AgCoMnO4 (space group Pnma) was studied in PBE+U, where its lattice constant a equals 9.356 Å, its lattice constant b equals 6.784 Å and its lattice constant c equals 5.300 Å.

Within PBE+U, Li3Mn3AgO6 (space group P1) is found to have a lattice constant a of 7.024 Å, a lattice constant b of 7.033 Å and a lattice constant c of 7.705 Å.

Within GGA-PBEsol, orthorhombic AgK₂Se₄V (space group #70) (ε_biax = -1% in the (001) plane) is found to have a lattice constant a of 5.817 Å, a lattice constant b of 13.05 Å, a lattice constant c of 23.06 Å, a density of 4.196 g/cm³, a mean distance to the nearest neighbour of 2.583 Å and a shortest distance from V to its first shell of neighbours of 2.303 Å. As measured, AgK2Se4V (Fddd) has a = 5.972, b = 13.302, c = 23.099 Å (diffraction, on the paper's own axes).

hexagonal close-packed Ir (ε_biax = -1.5% in the (112̄0) plane) was studied in GGA-PBE, where its lattice constant a equals 2.726 Å, its lattice constant c equals 4.379 Å, its density equals 22.36 g/cm³, its mean distance to the nearest neighbour equals 2.697 Å, its shortest distance from Ir to its first shell of neighbours equals 2.697 Å and its longest distance from Ir to its first shell of neighbours equals 2.781 Å. As measured, unstrained Ir (fcc, Fm-3m) has a density of 22420 kg/m³ (290 K).

triclinic B₂ClLaO₄ (space group #2) was studied in GGA-PBEsol, where its lattice constant a equals 4.230 Å, its lattice constant b equals 6.583 Å, its lattice constant c equals 8.078 Å, its density equals 4.066 g/cm³, its mean distance to the nearest neighbour equals 1.663 Å and its shortest distance from La to its first shell of neighbours equals 2.393 Å. Experimentally, it has a = 4.235, b = 6.622, c = 8.193 Å (diffraction, on the paper's own axes).

AuCuSn2 (space group P-31m) was studied in GGA-PBEsol, where its lattice constant a equals 7.355 Å, its lattice constant c equals 5.239 Å, its density equals 10.11 g/cm³ and its mean distance to the nearest neighbour equals 2.683 Å.

Within GGA-PBE, a sheet of Hg6Si2O7 is found to have a lattice constant a of 5.743 Å, a lattice constant b of 9.775 Å, a mean distance to the nearest neighbour of 1.833 Å, a height between the outermost atoms of 4.406 Å, a shortest distance from Hg to its first shell of neighbours of 2.105 Å and a longest distance from Hg to its first shell of neighbours of 2.122 Å.

Within GGA-PBEsol, tetragonal CuIn₂LiSe₄ (space group #82) (ε_biax = -1.5% in the (001) plane) is found to have a lattice constant a of 5.743 Å, a lattice constant c of 11.94 Å, a density of 5.197 g/cm³, a mean distance to the nearest neighbour of 2.459 Å, a shortest distance from In to its first shell of neighbours of 2.598 Å and a longest distance from In to its first shell of neighbours of 2.599 Å.

Within GGA-PBE, MnCoSb2As2 (space group Pm) (at 16 GPa) is found to have a lattice constant a of 5.432 Å, a lattice constant b of 2.943 Å, a lattice constant c of 6.077 Å, a density of 8.670 g/cm³, a mean distance to the nearest neighbour of 2.374 Å and a shortest distance from Mn to its first shell of neighbours of 2.320 Å.

rhombohedral AlLiTe₂ (space group #160) was studied in GGA-PBEsol, where its lattice constant a equals 4.331 Å, its lattice constant c equals 21.63 Å, its density equals 4.099 g/cm³ and its mean distance to the nearest neighbour equals 2.584 Å.

Within GGA-PBEsol, trigonal Li₂MnO₂ (space group #164) (uniaxial [0001] strain of +1.5%) is found to have a lattice constant a of 3.157 Å, a lattice constant c of 5.312 Å, a density of 3.650 g/cm³, a mean distance to the nearest neighbour of 1.994 Å, a shortest distance from Li to its first shell of neighbours of 1.933 Å and a longest distance from Li to its first shell of neighbours of 2.069 Å. As measured, unstrained Li2MnO2 (P-3m1) has a = 3.195, c = 5.303 Å (diffraction).

trigonal MgO₆Zn₅ (space group #156) (ε_biax = -1% in the (0001) plane) was studied in GGA-PBE, where its lattice constant a equals 3.258 Å, its lattice constant c equals 15.97 Å, its density equals 5.058 g/cm³, its mean distance to the nearest neighbour equals 1.992 Å, its shortest distance from Mg to its first shell of neighbours equals 1.975 Å and its longest distance from Mg to its first shell of neighbours equals 1.993 Å.

Within GGA-PBE, trigonal C₆Si₅Ta (space group #156) (ε_biax = +2% in the (0001) plane) is found to have a lattice constant a of 3.201 Å, a lattice constant c of 15.64 Å, a density of 4.707 g/cm³, a mean distance to the nearest neighbour of 1.932 Å, a shortest distance from Si to its first shell of neighbours of 1.903 Å and a longest distance from Si to its first shell of neighbours of 1.945 Å.

PtZnSe2 (space group C2/m) was studied in GGA-PBE (remark: doubtful), where its lattice constant a equals 7.530 Å.

Within r2SCAN meta-GGA, orthorhombic O₉Pb₃TiZr₂ (space group #38) (ε_biax = -4.5% in the (100) plane) is found to have a lattice constant a of 4.208 Å, a lattice constant b of 16.64 Å, a lattice constant c of 5.655 Å, a density of 8.354 g/cm³, a mean distance to the nearest neighbour of 2.053 Å and a shortest distance from Pb to its first shell of neighbours of 2.395 Å.

Within GGA-PBEsol, orthorhombic Hg₂STe (space group #69) (4 GPa) is found to have a lattice constant a of 7.279 Å, a lattice constant b of 8.822 Å, a lattice constant c of 11.45 Å, a density of 10.13 g/cm³, a mean distance to the nearest neighbour of 2.713 Å and a mean distance from the Hg site to its first shell of neighbours of 3.221 Å.

rhombohedral ClNi₃PSn₂ (space group #160) (uniaxial [112̄0] strain of -2%) was studied in GGA-PBE, where its lattice constant a equals 5.506 Å, its lattice constant c equals 13.64 Å, its density equals 6.766 g/cm³, its mean distance to the nearest neighbour equals 2.333 Å, its shortest distance from Sn to its first shell of neighbours equals 2.649 Å and its longest distance from Sn to its first shell of neighbours equals 3.280 Å.

trigonal CdS₅Zn₄ (space group #156) was studied in r2SCAN meta-GGA, where its lattice constant a equals 3.862 Å, its lattice constant c equals 31.98 Å, its density equals 4.295 g/cm³, its mean distance to the nearest neighbour equals 2.349 Å, its shortest distance from S to its first shell of neighbours equals 2.322 Å and its longest distance from S to its first shell of neighbours equals 2.531 Å.

hexagonal GeMnNi (space group #194) (ε_biax = -2% in the (0001) plane) was studied in GGA-PBE, where its lattice constant a equals 4.003 Å, its lattice constant c equals 5.319 Å, its density equals 8.381 g/cm³, its mean distance to the nearest neighbour equals 2.427 Å, its shortest distance from Ge to its first shell of neighbours equals 2.311 Å and its longest distance from Ge to its first shell of neighbours equals 2.666 Å. As measured, unstrained GeMnNi (Ni2In type, P63/mmc) has a = 4.066, c = 5.392 Å.

Within GGA-PBEsol, ScIn2GaO6 (space group R3) is found to have a lattice constant a of 5.347 Å, a lattice constant c of 14.17 Å, a density of 6.250 g/cm³, a mean distance to the nearest neighbour of 2.043 Å, a shortest distance from Sc to its first shell of neighbours of 2.079 Å and a longest distance from Sc to its first shell of neighbours of 2.177 Å.

Within GGA-PBEsol, monoclinic FeNi₃ (space group #10) is found to have a lattice constant a of 4.279 Å, a lattice constant b of 2.459 Å, a lattice constant c of 8.171 Å, a density of 9.096 g/cm³, a mean distance to the nearest neighbour of 2.429 Å and a β of the conventional cell of 99.86 °.

monoclinic Ni₃PtSi₄ (space group #6) (ε_biax = -2.4% in the (001) plane) was studied in GGA-PBEsol, where its lattice constant a equals 5.104 Å, its lattice constant b equals 3.327 Å, its lattice constant c equals 11.63 Å, its density equals 8.131 g/cm³, its mean distance to the nearest neighbour equals 2.292 Å and its shortest distance from Ni to its first shell of neighbours equals 2.209 Å.

Within GGA-PBEsol, triclinic Hf₂O₈SiSn (space group #2) is found to have a lattice constant a of 4.692 Å, a lattice constant b of 5.510 Å, a lattice constant c of 5.541 Å, a density of 7.889 g/cm³, a mean distance to the nearest neighbour of 1.907 Å and a shortest distance from O to its first shell of neighbours of 1.806 Å.

orthorhombic Ge₃O₈Si (space group #71) (uniaxial [100] strain of -3.6%) was studied in GGA-PBE, where its lattice constant a equals 5.501 Å, its lattice constant b equals 6.343 Å, its lattice constant c equals 6.353 Å, its density equals 5.604 g/cm³, its mean distance to the nearest neighbour equals 1.818 Å and its shortest distance from Si to its first shell of neighbours equals 1.765 Å.

trigonal BiGaSe₂Te (space group #156) (1.5 GPa) was studied in r2SCAN+D3(BJ), where its lattice constant a equals 3.986 Å, its lattice constant c equals 28.35 Å, its density equals 7.206 g/cm³, its mean distance to the nearest neighbour equals 2.785 Å, its shortest distance from Ga to its first shell of neighbours equals 2.571 Å and its longest distance from Ga to its first shell of neighbours equals 2.868 Å.

Within DFT-LDA, trigonal Ge₇SiSn₄ (space group #156) is found to have a lattice constant a of 4.133 Å, a lattice constant c of 20.68 Å, a density of 5.488 g/cm³, a mean distance to the nearest neighbour of 2.518 Å, a shortest distance from Sn to its first shell of neighbours of 2.568 Å and a longest distance from Sn to its first shell of neighbours of 2.706 Å.

KCo2Zn9 (space group P6/mmm) was studied in r2SCAN meta-GGA, where its lattice constant a equals 8.003 Å, its lattice constant c equals 3.748 Å, its density equals 5.953 g/cm³, its mean distance to the nearest neighbour equals 2.496 Å, its shortest distance from K to its first shell of neighbours equals 3.538 Å and its longest distance from K to its first shell of neighbours equals 4.002 Å.

Within r2SCAN meta-GGA, zinc-blende CdSe (space group #216) is found to have a lattice constant a of 6.126 Å, a density of 5.530 g/cm³, a mean distance to the nearest neighbour of 2.653 Å, a shortest distance from Cd to its first shell of neighbours of 2.653 Å and a longest distance from Cd to its first shell of neighbours of 2.653 Å. Experiment gives it a = 6.05 Å (cubic, 300 K) and a density of 5.674 g/cm³ (sphalerite).

Within GGA-PBE, TmCoS3 (space group Pnma) is found to have a lattice constant a of 7.589 Å, a lattice constant b of 3.591 Å and a lattice constant c of 12.21 Å.

Within PBE+D3(BJ), monoclinic MoS₄Sn (space group #8) (uniaxial [010] strain of +0.8%) is found to have a lattice constant a of 11.38 Å, a lattice constant b of 3.382 Å, a lattice constant c of 6.239 Å, a density of 4.823 g/cm³, a mean distance to the nearest neighbour of 2.440 Å and a shortest distance from Mo to its first shell of neighbours of 2.370 Å.

rhombohedral Hf₃N₇Ti₄ (space group #166) (4 GPa) was studied in GGA-PBE, where its lattice constant a equals 3.087 Å, its lattice constant c equals 52.74 Å, its density equals 9.441 g/cm³, its mean distance to the nearest neighbour equals 2.173 Å, its shortest distance from Hf to its first shell of neighbours equals 2.212 Å and its longest distance from Hf to its first shell of neighbours equals 2.236 Å.

trigonal C₃HfTa₂ (space group #164) (uniaxial [11̄00] strain of -1%) was studied in GGA-PBEsol, where its lattice constant a equals 3.155 Å, its lattice constant c equals 7.799 Å, its density equals 14.15 g/cm³, its mean distance to the nearest neighbour equals 2.227 Å, its shortest distance from Hf to its first shell of neighbours equals 2.271 Å and its longest distance from Hf to its first shell of neighbours equals 2.280 Å.